Simulation summary

Compound; Symmetry; System; Method; Remark; Result; expt.
BaV2As2O11; #166; -; PBEsol; -; "stiffness matrix element C33 93.58 GPa; stiffness matrix element C44 43.78 GPa; VRH Poisson's ratio 0.258; polycrystalline longitudinal sound velocity 5.962 km/s; transverse wave speed c_T in a polycrystalline solid 3.405 km/s; Θ_D (elastic) 466.8 K"; -
InCrO2; R-3m; +1% biaxial strain in the (11-20) plane; HLE17; doubtful; spin polarization P close to the Fermi level 14.99 %; -
calcite-type InBO3; -; -; MS1; -; heat of formation -2.14 eV atom⁻¹; -
kotulskite (PdTe); #194; +1% biaxial strain in the (0001) plane; PET-OMat-S (machine-learned potential); -; volume per atom 22.3 Å3/atom; unstrained PdTe (P63/mmc): volume = 21.17 Å³/atom (diffraction)